First-principles data

Crystal; Space group; System; Functional; Remark; Result; lab value
Hg1 O1; P3221; +1.5% biaxial strain in the (11-20) plane; HSE06+D3(BJ); -; calculated energy band gap 2.74 eV; unstrained Hg1 O1 (Pnma): band gap = 2.19 eV (powder, photoconductivity)
Al1 Cd4 In1 Pt2; P-6m2; -; DFT-PBEsol; -; calculated energy band gap 0.00 eV; -
NaCl-type MgSe; -; +2.4% uniaxial strain along [001], other dimensions held; PBEsol+D3; -; calculated energy band gap 1.74 eV; unstrained MgSe (zinc blende, F-43m): band gap = 4.05 eV (300 K)
Au3 V1; P4/mmm; -; DFT-r2SCAN; "not the ground state; doubtful"; "ρ_calc 16.23 g/cm^3; ⟨d_NN⟩ 2.769 Å; lattice constant a 2.845 Å; unit-cell parameter c 8.116 Å; ⟨d_NN⟩ (V site, 12-fold coordination) 2.778 Å"; -
C2 Cl4 Lu3 Sc1; Pm; -; MS-PBEl; -; m_h* (harmonic average over directions) 0.949 m0; -
Al2 Ga1 In3 N6; C2/m; -; DFT-r2SCAN; -; "m_h* (harmonic average over directions) 0.584 m0; Hill-averaged shear modulus G_H 129.5 GPa; VRH Young's modulus 324.5 GPa; isotropic Poisson ratio (VRH) 0.253; v_L (polycrystal) 7.375 km s⁻¹"; -
N6 Nb1 Ta1 Zn4; C2; -; DFT-HSE06; -; "calculated minimum direct band gap 3.015 eV; m_h* (harmonic average over directions) 0.694 m0; Hill-averaged shear modulus G_H 61.50 GPa; VRH Young's modulus 164.1 GPa; isotropic Poisson ratio (VRH) 0.334; v_L (polycrystal) 5.988 km s⁻¹"; -
Cl2 Mn1 O2 Sr2; I4/mmm; -; r²SCAN-L; doubtful: it includes the strain energy of another functional's geometry; ΔH_f -2.49 eV per atom; -